Simulation summary

We ran PBEsol on the (010) face of orthorhombic Al3Ga2As4Sb (space group Imm2) (film 4.1 angstroms in thickness) and found that its electron affinity is 3.84 eV.

When the (100) face of tetragonal AgAuZr6 (space group I4/mmm) (film 11.2 angstroms in thickness) is calculated with GAM, the density of states within about 0.2 eV of the Fermi level is 1.390 states/eV per atom.

When a neutral vacancy on the Se sublattice in tetragonal LaCaSe2 (space group I41/amd) (32-atom supercell) is calculated with PBEsol, the density of states within about 0.4 eV of the Fermi level is 0.447 states/eV per atom.

We ran r2SCAN on triclinic HgAg2GeTe3S (space group P1) and found that its hole mass (harmonic mean over directions) is 0.186 m_e and its energy of mixing from Ag2HgGeTe4 and Ag2HgGeS4 in the I-4 structure is 14.29 meV/atom.

When the (11-20) face of rhombohedral Al4PtRu (space group R-3m) (film 8.3 angstroms in thickness) is calculated with PBEsol, the surface energy is 1.48 J/m².

When an isolated sheet of triclinic In2Te3 (space group P1) (1 ML) is calculated with LDA (remark: doubtful: it includes the strain energy of another functional's geometry), the formation energy is -0.13 eV per atom.

When the (100) face of trirutile-type Ta2NiO6 (film 4.7 angstroms in thickness) is calculated with PBEsol, the surface energy is 1.19 J/m².

We ran LDA on the (100) face of tetragonal CuNiZrSi2 (space group I-4m2) (film 5.6 angstroms in thickness) and found that its density of states within about 0.2 eV of the Fermi level is 0.942 states/eV per atom.

We ran PBEsol on Pt on the Ir site (next to 6 Ir, 4 Mg and 4 Zr) in tetragonal Ir3Zr2Mg (space group P4/mmm) (substitution level 1/12) and found that its density of states within about 0.4 eV of the Fermi level is 0.535 states/eV per atom.

We ran HSE06 on Sr on the Ca site (next to 6 Au and 2 Pd) in monoclinic Au5PdCa6 (space group C2/m) (substitution level 1/18) and found that its density of states within about 0.4 eV of the Fermi level is 0.497 states/eV per atom.

When Ni on the Pd site (10-fold site) in hexagonal SnPdSc (space group P-62c) (substitution level 1/12) is calculated with PET-OMat-S (machine-learned potential), the substitution energy is 0.79 eV.

When L12-ordered Pt3Cr is calculated with HSEsol (remark: doubtful: the cells may be in different spin or electronic states, so their differences needn't come from the stated change), the density of states within about 0.4 eV of the Fermi level is 0.811 states/eV per atom, the spin polarisation near the Fermi level is 51.83 % and the largest spin moment on one atom is 3.372 μB. As measured, it has an ordered moment of 2.88 μB (for Cr, polarized neutron diffraction).

When an isolated sheet of rhombohedral BiScTe3 (space group R3m) (1 ML) is calculated with LDA (remark: doubtful), the electron affinity is 4.83 eV.

We ran r2SCAN on a neutral In vacancy (site 1 of 3) in In5GaSb6 (space group P1) (36-atom cell, from the pure elements) (remark: doubtful) and found that its formation energy is 2.60 eV.

When an isolated sheet of orthorhombic ThCaBr6 (space group Pmma) (1 ML) is calculated with HSEsol+SOC (remark: doubtful: a label or description may not fit the structure that was computed), the ionization energy is 7.13 eV.

When a (100)-cut slab of Ni4Pt2Co (thickness: approx. 8 Å, indexing: ordered cell, substitution: Au for outermost Pt) is calculated with PBEsol+DMFT, the largest lasting moment of a d shell in the paramagnet is 1.677 μB and the largest instantaneous moment of a d shell is 1.896 μB.